Simulation summary

## GdLu3O6 [Ibca, no. 73]
DFT (r2SCAN) results
calculated density: 9.00 g/cm³
decomposition energy (negative if stable): 9 meV per atom
atomization energy per atom: 7.22 eV/atom

## LiMoAsO4F2 [P21212, no. 18]
r2SCAN+rVV10 results
calculated density: 4.27 g/cm³
decomposition energy (negative if stable): 106 meV per atom
atomization energy per atom: 4.77 eV/atom

## CuBSe2 [P-4m2, no. 115]
DFT (r2SCAN) results
enthalpy of formation: -0.09 eV/atom

## Ag2BiNi2(AsO4)3 (100) [I41/acd, no. 142]
r2SCAN+U results
remark: may be polar
surface formation energy: 0.85 J/m2

## Cs4Cd2GeSiTe8 [Cc]
Boltzmann equation in r2SCAN+rVV10 results
r2SCAN+vdW average phonon linewidth-to-frequency ratio at 300 K: 9.8 %

## Fe3AlSn2 [P6/mmm, no. 191]
DFT (r2SCAN) results
calculated density: 6.99 g/cm³
decomposition energy (negative if stable): 141 meV per atom
atomization energy per atom: 4.00 eV/atom
total density of states (TDOS) at EF: 0.32 per eV per atom

## ScTi4N5 [R-3m, no. 166]
DFT (r2SCAN) results
r2SCAN Fermi-surface spread of the superconducting gap Δk, including any spin-orbit correction: 36 %
r2SCAN London penetration depth λL in the clean limit, including any SOC correction: 46 nm
intrinsic coherence length ξ0 (r²SCAN, SOC-corrected where applicable): 53 nm
electron–phonon coupling constant times mean square phonon energy (r2SCAN, including any spin–orbit correction): 1196 meV²
logarithmic average phonon frequency ω_log in r2SCAN, including any spin-orbit correction: 34.2 meV

## Ga4Te3Se3 (010) [P1, no. 1]
r2SCAN+rVV10 results
surface formation energy: 0.45 J/m2

## Si6P [Pnma, no. 62]
DFT (r2SCAN) results
Fermi velocity (RMS average): 6.63 10⁵ m/s
Drude plasma frequency for E ∥ a: 2.87 eV
ħω_p,b: 5.32 eV
c-axis plasma frequency: 3.27 eV

## Sc3P2S [Immm]
DFT (r2SCAN) results
calculated density: 3.44 g/cm³
decomposition energy (negative if stable): -7 meV per atom
atomization energy per atom: 5.53 eV/atom
total density of states (TDOS) at EF: 0.27 per eV per atom

## GeSiS4 [I-4, no. 82]
DFT (r2SCAN) results
rigidity modulus: 19 GPa
E: 46 GPa

## NaZnP [P4/nmm, no. 129]
DD-r2SCANH with spin-orbit coupling results
computed bandgap energy: 1.90 eV

## HgNiMn2O6 [R-3, no. 148]
r2SCAN+U results
bulk modulus B0: 174 GPa

## ZnTiWO6 [P3, no. 143]
hybrid DFT (HSE06) results
total magnetic moment per atom: 0.00 μ_B/atom

## BeAl2SiN4 [I-4, no. 82]
DFT (r2SCAN) results
bulk modulus B0: 222 GPa

## MgHf2ZrN4 [P4/mmm, no. 123]
r2SCAN, for the best-conducting or the mean polarisation results
energy ħω_pl of the lowest plasma resonance (highest-conductivity or mean polarisation): 2.66 eV

## W2Si3As3SeS3 [P-6, no. 174], temperature: 300, mass of: W, mass: 96.0
Boltzmann equation in r2SCAN+D4, with W's mass set to 96 results
coherence fraction κC/(κP + κC) at 300 K from r2SCAN BTE calculations with one element's mass modified: 0.63 %
four-phonon contribution to the total scattering rate of heat-carrying phonons at 300 K with one element's mass modified (BTE, r2SCAN): 7.5 %
mean free path above which phonons carry half of the heat at 300 K (Boltzmann transport equation, r²SCAN, altered mass for one element): 268.3 nm
lattice thermal conductivity along the a axis at 300 K from the Boltzmann transport equation in r2SCAN with the atomic mass of one element changed: 86.17 W/mK
κL along b at 300 K (r2SCAN, phonon BTE, modified mass for one element): 86.17 W/mK
κL along c at 300 K (r2SCAN BTE, mass of one atomic species changed): 1.43 W/mK

## RhTa5O14 [P-1, no. 2]
r2SCAN+rVV10 results
enthalpy of formation: -2.85 eV/atom

## LaAlO3 (211) [I4/mcm, no. 140]
DFT (r2SCAN) results
surface formation energy: 1.63 J/m2

## V2AlC MAX phase
DFT (r2SCAN) results
calculated density: 4.95 g/cm³
decomposition energy (negative if stable): -43 meV per atom
atomization energy per atom: 5.73 eV/atom
total density of states (TDOS) at EF: 0.59 per eV per atom
expt.: density = 4.81 g/cm³ (polycrystal)

## Hf2As3 [P4/nmm, no. 129]
r2SCAN+rVV10 results
Drude plasma frequency for E ∥ a: 5.93 eV
ħω_p,b: 5.93 eV
c-axis plasma frequency: 0.86 eV
largest principal value of the plasma frequency tensor: 5.93 eV

## rock-salt ZrC [Fm-3m]
DFT (r2SCAN) results
enthalpy of formation: -1.00 eV/atom
expt.: formation enthalpy = -48.5 kcal/mol (298 K)

## BaSi2 [P6/mmm, no. 191]
G0W0@r2SCAN results
hot-electron lifetime at 2 eV (G0W0): 5.2 fs
electron λ_inel (2 eV, G₀W₀): 4.7 nm
electron λ_inel (5 eV, G₀W₀): 1.4 nm
G0W0 quasiparticle lifetime of holes 2 eV below the Fermi level: 4.7 fs
G0W0 hole inelastic mean free path at 2 eV: 2.2 nm

## SrHgHfZrO6 [Pc, no. 7], temperature: 300, mass of: Hg, mass: 260.0
Boltzmann equation in the hybrid HSE06, with Hg's mass set to 260 results
average κL at 300 K (HSE06 BTE, one element's mass modified): 1.96 W/mK
maximum directional κ_lat at T = 300 K from the phonon BTE with HSE06 force constants and an artificial mass for one element: 2.07 W/mK
HSE06 Boltzmann-transport lattice thermal conductivity κl along the poorest-conducting direction at 300 K after mass substitution on one element: 1.75 W/mK
κph along the most conductive direction divided by κph along the least conductive at 300 K (Peierls–Boltzmann equation, HSE06, one element's mass artificially changed): 1.18
mean lattice thermal conductivity κl at 300 K from HSE06 Boltzmann transport, with all elements monoisotopic and one assigned a different mass: 1.96 W/mK
average phonon linewidth-to-frequency ratio at 300 K from the HSE06 Boltzmann transport equation with the mass of one element altered: 3.27 %

## MoBO3 [R-3c], temperature: 300, grain: 20
r2SCAN+U results
four-phonon scattering fraction for heat-carrying modes at 300 K from the Boltzmann transport equation with r2SCAN+U: 3.3 %
MFP above which phonons contribute half of κL at 300 K from the Boltzmann transport equation with r²SCAN+U: 94.7 nm

## NaLi3Be2F8 [Pmma, no. 51]
DFT (r2SCAN) results
enthalpy of formation: -3.28 eV/atom

## TiMnCoGe [F-43m, no. 216]
DFT (r2SCAN) results
enthalpy of formation: -0.33 eV/atom

## TiTaIrPtGe2 [Pmm2, no. 25]
hybrid DFT (HSE06) results
total magnetic moment per atom: 0.00 μ_B/atom

## Li7N2H [R-3m, no. 166]
hybrid DFT (HSE06) results
computed minimum direct band gap: 2.41 eV

## YScTe2Se2 [P21], temperature: 300
DFT (r2SCAN) results
κL along c at 300 K (r2SCAN-BTE): 1.00 W/mK

## Bi3SbO7 [P-1]
DFT (r2SCAN) results
average volume per atom: 15.0 Å³ per atom
expt.: volume = 14.88 Å³/atom (diffraction)

## Mo3C2 [C2/m, no. 12]
DFT (r2SCAN) results
rigidity modulus: 151 GPa
E: 378 GPa